Calculated properties

Formula  Symmetry  Case  Method  Remark  Result  experiment
GaAlPAs  Pmm2  +2.25% biaxial strain in the (100) plane  HSE  -  calculated band gap 1.74 eV  -
Hf9Ta2NbO3  P-3m1  -  r²SCAN  -  a 6.260 Å; length of lattice vector c 7.673 Å; mass density 13.45 g/cm^3; mean NN distance 2.396 Å; minimum first-shell coordination distance d_min of O 2.213 Å; d_max from O to its first coordination shell 2.215 Å  -
Ga3Al5P7As  R3m  +1.5% biaxial strain in the (0001) plane, other dimensions held  GGA-PBEsol  doubtful  average electron effective mass 0.37 mₑ  -
MgNiGa  I4mm  -  GGA-PBEsol  -  density of states within about 0.2 eV of the Fermi energy 0.377 states/eV per atom; average Fermi velocity 5.963 10⁵ m/s; Voigt–Reuss–Hill shear modulus 46.40 GPa; Young's modulus (Voigt–Reuss–Hill average) 118.5 GPa; C11 130.6 GPa; C12 91.30 GPa  -
rosiaite (lead metaantimonate)  -  +0.75% uniaxial strain along [1-100]  GGA-PBEsol  without LO-TO splitting  highest-frequency Γ mode without LO–TO splitting 638 1/cm  -
NpCo2  Fd-3m  +1.5% biaxial strain in the (001) plane  DFT-LDA  doubtful  volume 12.7 Å^3/atom  unstrained NpCo2 (Fd-3m): volume 14.56 Å³/atom (diffraction)
Fe7Ni  Pmmm  -  optPBE-vdW  -  density of states within about 0.2 eV of the Fermi energy 1.050 states/eV per atom; electron spin polarization in an energy window around EF -26.31 %; largest local magnetic moment (spin contribution) 2.634 μB  -
CaCu3SiGe3O12  R-3  -  PBE0  -  calculated band gap 4.92 eV  -
RaSiCl6  R-3  -  r²SCAN  -  calculated minimum direct band gap 3.864 eV  -
Ag3In5  Pmmm  -  HSE  -  calculated band gap 0.00 eV  -
PbH4  I-43m  -  SCAN+rVV10  -  volume 17.0 Å^3/atom  -
ZrNi2Hg3  P6/mmm  -  DFT-LDA  -  volume 17.0 Å^3/atom  -
Cd6S5Te  R3  -0.5% uniaxial strain along [1-100]  EV93  -  average electron effective mass 0.17 mₑ  -
MgTaO3  Cmcm  -  GGA-PBEsol  -  volume 15.3 Å^3/atom  -
HgIn4As4S  R3m  -  r²SCAN  -  volume 28.1 Å^3/atom  -
Ir2Ni2GeSi  P4mm  -  MACE-MPA-0 (machine-learned potential)  -  C44 32.57 GPa; Poisson's ratio (Voigt–Reuss–Hill average) 0.395; longitudinal sound velocity vl (polycrystalline) 4.716 km/s; transverse acoustic velocity vT in polycrystalline form 1.965 km/s; Debye temperature from elastic constants 282.8 K  -
AgLiWO4  I-4  -  RPA@r2SCAN  doubtful: it includes the strain energy of another functional's geometry  ΔEf -1.78 eV/atom  -
IrAlO4  Pmmn  -  MACE-MPA-0 (machine-learned potential)  -  volume 10.1 Å^3/atom  -
MoRu2RhAl2  P4mm  -  r²SCAN  -  mass density 9.197 g/cm^3; mean NN distance 2.582 Å; a 2.939 Å; length of lattice vector c 9.512 Å; mean bond length between the Mo site and its 14 nearest neighbours 2.853 Å  -
RbLi3S2  C2/m  -  DFT-LDA  -  calculated band gap 2.92 eV  -
indium fluoride (InF3)  R-3c  -1.5% biaxial strain in the (0001) plane  GGA-PBEsol  -  εs 6.6  -
CSe2  P42/mnm  -  r2SCAN+D3(BJ)  -  C33 7.76 GPa; C44 3.61 GPa; Poisson's ratio (Voigt–Reuss–Hill average) 0.325  -
lithium phosphate (Li3PO4)  I-42m  -  DD-r2SCANH  -  calculated band gap 10.34 eV  Li3PO4 (γ, Pnma): band gap 8.0 eV (single crystal)
LuFeSi  P4/nmm  -  HSE  doubtful: a missing or small moment may come from starting with too little spin, or none  ΔEf -0.28 eV/atom  -